r2SCAN+rVV10 gives CsHI6 in P-1 an atomic volume of 45.5 Å3/atom.

r2SCAN meta-GGA gives Pd$_{14}$AgAu in Amm2, orthorhombic an atomic volume of 15.3 Å3/atom.

r2SCAN meta-GGA gives AgGaGeO$_4$ in I$\bar{4}$, tetragonal an atomic volume of 14.7 Å3/atom.

r2SCAN meta-GGA predicts that Mg$_7$Ga in I4/mmm, tetragonal has an atomic volume of 21.4 Å3/atom.

r2SCAN meta-GGA gives Cd$_2$UO$_5$ in C2/c, monoclinic an atomic volume of 14.6 Å3/atom.

r2SCAN meta-GGA gives Ti$_2$CoCu in P4/mmm, tetragonal an atomic volume of 13.9 Å3/atom.

r2SCAN meta-GGA predicts that Y$_4$NiGa$_3$ in Pmm2, orthorhombic has an atomic volume of 23.0 Å3/atom.

r2SCAN meta-GGA predicts that lead orthosilicate in C2/c, monoclinic has an atomic volume of 16.1 Å3/atom. Experiment gives Pb2SiO4 (C2) a volume of 16.01 Å³/atom (diffraction).